According to PET-MAD-S 1.6 (machine-learned potential), rhombohedral H4PbNCl3 in R3 has a volume of 19.6 Å³ per atom. According to mBEEF, Cd3SnS4 in I-42m has a volume of 27.8 Å³ per atom. At the DFT (PBEsol) level, monoclinic Ga3In2As4Sb in Cm shows a volume of 25.9 Å³ per atom. At the DFT (r2SCAN) level, CsYIn2I6 in R3 shows a volume of 49.8 Å³ per atom. According to hybrid DFT (HSE06), BiAlO3 in P4mm (at 20 GPa) has a volume of 9.9 Å³ per atom. At the DFT (PBEsol) level, CaRh3Sn2 in P6mm shows a volume of 19.6 Å³ per atom. At the DFT (PBEsol) level, orthorhombic carborundum in Pnnm (under an applied pressure of 6 GPa) shows a volume of 10.5 Å³ per atom. When SiC (24-layer polytype, R3m) at ambient pressure is measured, the volume is 10.37 Å³/atom (diffraction). At the r2SCAN+rVV10 level, TiTaNi2Si2 in Amm2 shows a volume of 13.4 Å³ per atom. According to BEEF-vdW, LiZrCu4 in F-43m has a volume of 14.5 Å³ per atom. At the hybrid DFT (HSE06) level, cubic Lu4O in Pm-3m shows a volume of 22.8 Å³ per atom. At the DFT (r2SCAN) level, LaNiO2 in P4/mmm (-2% biaxial strain in the (100) plane) (remark: doubtful) shows a volume of 12.8 Å³ per atom. At the HSE03 level, Rb2CrF5 in P4/mmm (+1.5% biaxial strain in the (001) plane) shows a volume of 20.0 Å³ per atom. Experimentally, unstrained Rb2CrF5 (Pnma) has a volume of 16.11 Å³/atom (diffraction). At the PET-OMat-S (machine-learned potential) level, trigonal Rh9NbTa2 in P-3m1 shows a volume of 14.8 Å³ per atom. According to hybrid DFT (HSE06), Cd4ZnTe5 in I-4m2 has a volume of 34.0 Å³ per atom. According to SevenNet-0 (machine-learned potential), hexagonal YKO2 in P63/mmc has a volume of 16.6 Å³ per atom. According to SevenNet-l3i5 (machine-learned potential), monoclinic fergusonite lutetium orthoniobate has a volume of 12.1 Å³ per atom. At the vdW-DF2 level, wolframite nickel tungsten oxide (ε_biax = -1.5% in the (100) plane) (remark: not the ground state) shows a volume of 11.3 Å³ per atom. When unstrained NiWO4 (P2/c) is measured, the volume is 10.65 Å³/atom (diffraction). According to r2SCAN+D3(BJ), tetragonal Mg5SeTe4 in I-4m2 has a volume of 31.6 Å³ per atom. At the DFT (r2SCAN) level, monoclinic GaAlIn2Te3Se in Cm shows a volume of 31.2 Å³ per atom. At the MACE-MPA-0 (machine-learned potential) level, RbKLi2Se2 in P4mm (+1.5% biaxial strain in the (110) plane) shows a volume of 26.6 Å³ per atom. At the DFT (r2SCAN) level, tetragonal AlAgAu2 in P4/mmm shows a volume of 16.7 Å³ per atom. According to PET-OMat-S (machine-learned potential), BaGaGe in P-6m2 has a volume of 28.7 Å³ per atom. According to SevenNet-0+D3(BJ) (machine-learned potential), scheelite-type scandium orthovanadate in I41/a has a volume of 10.6 Å³ per atom. In experiments on ScVO4 (I41/amd), the volume is 11.72 Å³/atom (diffraction). According to r2SCAN+SOC, tetragonal W2LaSi2C in P4/mmm has a volume of 16.4 Å³ per atom.